Simulation summary

α-SnSe in Pnma; hybrid DFT (HSE06); computed band gap 1.04 eV [lab value: band gap = 0.85 eV (300 K, infrared absorption edge)]